First-principles data

monoclinic BiCdP (C2) was studied in r2SCAN meta-GGA, where its ⟨d⟩ from the Bi site to its 4 NNs equals 2.927 Å.
Within r2SCAN meta-GGA, rhombohedral FeLiSe2 (R-3m) is found to have a calculated band gap of 0.0 eV.
Within r2SCAN meta-GGA, rhombohedral Pb4MgS2Se3 (R3m) is found to have a calculated band gap of 1.0 eV.
monoclinic Pb2CdMgCs4 (C2/m) was studied in r2SCAN meta-GGA, where its CBM effective mass equals 0.56 m0.
Within PET-OMAD-S (machine-learned potential), orthorhombic Ga5Sb2AsS3 (Pmm2) is found to have a K_0 of 36 GPa.
rhombohedral Ag2KPCl6 (R3) was studied in BLYP+D3, where its calculated minimum direct band gap equals 2.403 eV.
tetragonal Ti3Sr4O10 (I4/mmm) was studied in HSE06 hybrid DFT, where its calculated minimum direct band gap equals 3.692 eV.
SbTeSe4 (C2) was studied in HSE06+D3(BJ) (remark: doubtful: it includes the strain energy of another functional's geometry), where its energy per atom referenced to the P2/m atomic arrangement equals 0.057 meV/atom.
Within HSE06+D3, C2N4O4Te3 (C2/c) (at 1.5 GPa) is found to have a cell length a of 14.02 Å, a lattice parameter b of 8.950 Å, a c of 8.585 Å, a mass per unit volume of 4.038 g cm⁻³, a mean nearest-neighbour distance of 1.507 Å and a minimum distance from C to its nearest neighbors of 1.378 Å.
orthorhombic InSb (Cmcm) (+3% shear, axes [010] and [100]) was studied in HSE06 hybrid DFT, where its calculated band gap equals 0.0 eV. In experiments on unstrained InSb (sphalerite, F-43m), the band gap is 0.17 eV (300 K, direct).
orthorhombic Co2IrW (Cmcm) was studied in r2SCAN-L (remark: doubtful: it includes the strain energy of another functional's geometry), where its heat of formation equals -0.1 eV atom⁻¹.
Within DFT (PBEsol), Hg7Cu (I4/mmm) is found to have a V/N of 21 A^3/atom.
Within PET-OMAD-S+D3(BJ) (machine-learned potential), orthorhombic InBr (Cmcm) ((010) plane strained biaxially by -1.5%) (remark: without LO-TO splitting) is found to have an ω_max(Γ) of 110 cm^-1.
Within rMS-RPBEl, tetragonal SnIr2LaSi (I4mm) is found to have a DOS within ~0.2 eV of E_F of 0.339 states/eV per atom.
HfIn2F8 (C2/m) was studied in DFT (PBEsol), where its mass per unit volume equals 4.811 g cm⁻³, its cell length a equals 9.052 Å, its lattice parameter b equals 7.430 Å, its c equals 5.749 Å and its ⟨d⟩ from the In site to its 5 NNs equals 2.202 Å.
triclinic C9H11ClN2O (P-1) (0.5 GPa) was studied in HSE06+D3, where its V/N equals 10 A^3/atom. Experimentally, C9H11ClN2O (P-1) at ambient pressure has a volume of 10.41 Å³/atom (293 K, diffraction).
Within DFT (PBEsol), tetragonal In3CuAg12 (P4/mmm) is found to have a heat of formation of 0.0 eV atom⁻¹.
rhombohedral Sn3Bi2Sb6 (R3m) was studied in r2SCAN meta-GGA, where its V/N equals 31 A^3/atom.
tetragonal La2Sb (I4/mmm) was studied in revTPSS, where its V/N equals 32 A^3/atom. Experimentally, it has a volume of 32.32 Å³/atom (diffraction).
tetragonal GeSe2 (I-42d) ((001) plane strained biaxially by +2.4%) was studied in LAK, where its hole conductivity effective mass (directional harmonic mean) equals 0.570 m0, its strain-induced change in total energy equals 1.781 meV/atom and its mean in-plane stress (negative in compression) equals 0.439 GPa.
Within PBEsol+SOC, hexagonal CuCN2 (P6_3/mmc) is found to have a DOS within ~0.2 eV of E_F of 0.721 states/eV per atom.
tetragonal O (P4_2/mnm) was studied in DFT-LDA, where its maximum spin magnetic moment on a single atom equals 0.621 Bohr magnetons.
CsK2Cr3Te6 (C2/m) (spins alternating (100) planes) was studied in HSE06 hybrid DFT (remark: doubtful: it includes the strain energy of another functional's geometry), where its energy relative to the FM-initialized state equals 84.53 meV per Cr atom.
Within DFT-LDA, TaNb6WC4 (P3m1) (at 8 GPa) is found to have a calculated band gap of 0.0 eV.